| Compound | Space group | Case | expt. | Theory | Remark | Result |
|---|---|---|---|---|---|---|
| tetragonal Mo$_4$Ag | I4/m, No. 87 | - | - | r²SCAN | - | lattice constant a 7.070 Å; lattice constant c 3.195 Å; density 10.22 g/cm³; mean distance to the nearest neighbour 2.705 Å |
| cubic MgZnC | F$\bar{4}$3m, No. 216 | - | - | HSE06 | - | onset of strong absorption (10 per μm) 2.997 eV; reflectance at 589 nm 25.23 %; refractive index at 589 nm 2.991; extinction coefficient at 589 nm 0.271; refractive index at 193 nm 2.500; extinction coefficient at 193 nm 1.809 |
| tetragonal FeAlSn | I4mm, No. 107 | - | - | PBEsol | - | energy of formation -0.02 eV/atom |
| tetragonal Pb$_2$VO$_4$ | I4/mmm, No. 139 | - | - | PBEsol | - | net moment 0.13 μB/atom |
| tetragonal CrRu$_8$ | I4/mmm, No. 139 | - | - | HSE06 | - | elastic constant C33 512.5 GPa; elastic constant C44 236.4 GPa; Poisson's ratio (Hill average) 0.278; longitudinal speed of sound in a polycrystal 6.936 km/s; transverse speed of sound in a polycrystal 3.845 km/s; elastic Debye temperature 541.1 K |
| triclinic C$_6$H$_{12}$N$_2$Te$_4$ | P$\bar{1}$, No. 2 | - | - | rVV10 | - | energy of formation 0.03 eV/atom |
| trigonal GaSiO$_3$ | P$\bar{3}$1m, No. 162 | - | - | r²SCAN | - | energy of formation -2.49 eV/atom |
| tetragonal TiCoCu | P4/nmm, No. 129 | - | - | MACE-MPA-0 (machine-learned potential) | - | energy of formation -0.22 eV/atom |
| cubic Rb$_2$NaFeBr$_6$ | Fm$\bar{3}$m, No. 225 | keeping the Cs$_2$NaFeBr$_6$ lattice | - | PBEsol+SOC | - | largest spin moment on one atom 3.768 μB; largest orbital moment on one atom, in size 0.066 μB |
| orthorhombic PbHg$_3$S$_2$Se$_2$ | Pmm2, No. 25 | chemically ordered, Amm2 | - | HSE06 | - | density 7.113 g/cm³; mean distance to the nearest neighbour 2.643 Å; lattice constant a 4.376 Å; lattice constant b 8.831 Å; lattice constant c 6.228 Å |
| orthorhombic BrI | Cmcm, No. 63 | relaxed from Cmc2_1 | - | LDA | doubtful: it includes the strain energy of another functional's geometry | energy relative to the Cmcm structure -0.19 meV/atom |
| Li7Cu | Fm-3m | - | - | r²SCAN | - | volume 16.8 Å³/atom |
| Y4FeRuCo2 | Pm | +0.75% biaxial strain in the (010) plane | - | HSE06 | doubtful: the cell isn't fully relaxed | calculated band gap 0.00 eV |
| Pb2FeBiO6 | Fm-3m | - | - | LDA | - | net moment 0.40 μB/atom |
| K2ZrI4Br2 | I4/m | - | - | LDA | doubtful | mean electron mass 0.90 m_e |
| fergusonite gadolinium niobate | - | ε = +2% along [010], all other strain components zero | - | r²SCAN | - | net moment 1.17 μB/atom |
| tetragonal La$_2$Mn$_3$ZnSi$_4$ | P$\bar{4}$m2, No. 115 | - | - | PBEsol | - | density of states within about 0.2 eV of the Fermi level 0.684 states/eV per atom; spin polarisation near the Fermi level -26.71 %; largest spin moment on one atom 2.874 μB |
| cubic gallium selenide (GaSe) | F$\bar{4}$3m, No. 216 | - | GaSe (hexagonal): density 5.03 g/cm³ (300 K) | r²SCAN | - | density 4.341 g/cm³; mean distance to the nearest neighbour 2.644 Å; lattice constant a 6.105 Å; shortest distance from Ga to another atom 2.644 Å |
| Hf2NbTe6 | P-31m | P-31m order with 33% unlike pairs | - | MS-PBEl | doubtful: it includes the strain energy of another functional's geometry | energy of formation -0.66 eV/atom |
| orthorhombic Cd$_3$HgS$_4$ | Amm2, No. 38 | - | - | v2-sregTM | - | onset of strong absorption (10 per μm) 2.459 eV; reflectance at 589 nm 20.84 %; refractive index at 589 nm 2.638; extinction coefficient at 589 nm 0.308; refractive index at 193 nm 2.212; extinction coefficient at 193 nm 1.493 |
| La2CoCuSi4 | Amm2 | - | - | r²SCAN | - | density 5.830 g/cm³; mean distance to the nearest neighbour 2.536 Å; lattice constant a 4.099 Å; lattice constant b 4.262 Å; lattice constant c 16.72 Å; mean distance from the Co site to its 5 nearest neighbours 2.331 Å |
| tetragonal IrNi$_5$Cu$_4$ | P4/mmm, No. 123 | - | - | SOGGA | - | energy of formation 0.05 eV/atom |
| trigonal Cd$_2$Hg$_4$Se$_3$Te$_3$ | P3m1, No. 156 | - | - | MS-B86bl | - | calculated band gap 0.00 eV |
| cubic VMnFeGa | F$\bar{4}$3m, No. 216 | ε = +3.6% along [111], all other strain components zero | unstrained VMnFeGa (alloy, disordered L2_1-type Heusler, Fe/Mn mixed 50:50, Fm-3m): saturation moment per atom 0.23 μB (5 K, isothermal magnetization) | rVV10 | - | net moment 0.24 μB/atom |